Calculated properties

crystal & space group & system & functional & remark & theoretical electronic band gap [eV] & expt. \\
\hline
CaFeAs2O6 & R3 & - & GGA-PBEsol & - & 0.24 & - \\
BiN$_{2}$F$_{5}$ & Immm & +1.5% biaxial strain in the (100) plane & PBEsol0 & - & 5.16 & - \\
Zr$_{2}$TiS$_{4}$Se$_{2}$ & P3m1 & +1% uniaxial strain along [11-20] & N12-SX & - & 0.75 & - \\
Nb$_{2}$S$_{2}$SeTe & - & 2D form & WC & - & 0.00 & - \\
Lu4AsTe3 & Cmmm & at 1.5 GPa & HSE & - & 0.00 & - \\
Na$_{2}$AlH$_{5}$ & P4/mmm & +1.2% biaxial strain in the (110) plane & HSE & - & 2.88 & - \\
ScTaS4 & P2/m & +2.4% biaxial strain in the (100) plane & LDA & doubtful: the gap is so narrow that the bands may be crossed or inverted & 0.14 & - \\
LiNbFeSn & F$\bar{4}$3m & +1% biaxial strain in the (001) plane, other dimensions held & r2SCANh & - & 1.30 & - \\
Hf$_{3}$GeO$_{8}$ & I$\bar{4}$2m & - & HSE & - & 6.37 & - \\
Co$_{2}$In$_{3}$MnS$_{8}$ & R$\bar{3}$m & - & GGA-PBEsol & - & 0.00 & - \\
Mg6SSeTe4 & #156 & - & SCAN0 & - & 3.63 & - \\
CsRb$_{3}$P$_{2}$Br$_{10}$ & Pmm2 & - & GGA-PBEsol & - & 2.22 & - \\
C$_{6}$H$_{12}$As$_{2}$O$_{8}$ & P$\bar{1}$ & - & DD-r2SCANH & - & 5.15 & - \\
TiMnAu6 & C2/m & - & BEEF-vdW & - & 0.00 & - \\
W$_{2}$MoSe$_{4}$Te$_{2}$ & P$\bar{6}$m2 & - & HSEsol & - & 1.16 & - \\
cubic cadmium(II) selenide & F$\bar{4}$3m & +2.4% biaxial strain in the (110) plane & AM05 & - & 0.37 & unstrained CdSe (zincblende, F-43m): band gap = 1.7 eV (300 K) \\
ZnTiBr$_{6}$ & R$\bar{3}$ & - & r²SCAN & - & 1.36 & - \\
Fe$_{2}$CoPt$_{2}$Ni & P4mm & - & LDA & - & 0.00 & - \\
scandium digermanate & P4$_{3}$2$_{1}$2 & - & DSH & - & 7.42 & - \\
FeGaO$_{4}$ & P2$_{1}$/c & on the lattice of RuGaO4 & vdW-DF-cx & - & 0.00 & - \\
yttrium(III) iodide & - & 2D form & HISS & - & 3.23 & - \\
Cu2CoI4 & Fmm2 & +2.25% biaxial strain in the (001) plane & HLE16 & - & 0.85 & - \\
NbW$_{8}$ & I4/mmm & +3% biaxial strain in the (001) plane & r²SCAN & - & 0.00 & - \\
InSbSTe$_{2}$ & Imm2 & - & r²SCAN & doubtful: it relaxed to a cell whose proportions differ from the given one's by over 8% & 0.00 & - \\
Pt2PdNi3 & P2/m & - & PBEsol+DMFT & - & 0.00 & - \\
FeRhNi6 & Fmmm & - & PBEsol+DMFT & - & 0.00 & - \\
Sr$_{4}$N$_{2}$HCl & R$\bar{3}$m & - & r2SCAN+D3(BJ) & - & 2.23 & - \\
AuCu$_{2}$GaS$_{4}$ & I$\bar{4}$2m & - & HSE & - & 0.00 & - \\
D022 TaPd3 & I4/mmm & - & rSCAN & - & 0.00 & - \\
CdGa$_{4}$Se$_{7}$ & C2/c & - & r²SCAN & - & 0.46 & - \\
triclinic disilver dimolybdate & - & -2% biaxial strain in the (100) plane & r2SCANh & - & 3.11 & unstrained Ag2Mo2O7 (P-1): band gap = 2.63 eV (diffuse reflectance) \\
FeCo3Ni2 & Amm2 & - & HISS & - & 0.00 & - \\